Computed values

Formula  Symmetry  Case  Method  Remark  Result  lab value
Al2Pd  P-62m, #189  -  LDA  without LO-TO splitting  highest-frequency Γ mode without LO–TO splitting 369 cm^-1  -
Ga2S3  R-3  -  MS-B86bl  -  V/N 19.2 Å³/atom  Ga2S3 (Cc): volume = 21.34 Å³/atom (294 K, diffraction)
Au3Ta  I4/mmm, #139  -  SCAN  -  formation energy -0.08 eV per atom  -
Cd3SnS3Se  R3m  -  PET-OMAD-S (machine-learned potential)  -  V/N 21.3 Å³/atom  -
ZnNa2SiS4  I-4, #82  -  SCAN+rVV10  -  formation energy -1.16 eV per atom  -
VNbHf4C6  C2/m, #12  -  PBEsol  without LO-TO splitting  highest-frequency Γ mode without LO–TO splitting 716 cm^-1  -
cadmium(II) telluride  -  +1.6% uniaxial strain along [110]  MACE-MPA-0 (machine-learned potential)  without LO-TO splitting  highest-frequency Γ mode without LO–TO splitting 124 cm^-1  unstrained CdTe (F-43m): highest zone-centre phonon = 141 cm⁻¹ (Raman scattering)
InAlSSe2  Cc, #9  -  r2SCAN  -  formation energy -0.89 eV per atom  -
Pb2CaSrO6  Pmc2_1, #26  -  PBEsol  doubtful  static dielectric constant 43.9  -
Ba4H4AtCl3  I4mm, #107  -  optB88-vdW  -  V/N 25.5 Å³/atom  -
LaZrTaO6  P42nm  -  r2SCAN+rVV10  -  formation energy -3.50 eV per atom  -
LuY2LaO6  P3m1, #156  -1.5% biaxial strain in the (0001) plane  DSH+SOC  -  computed smallest direct gap 6.971 eV  -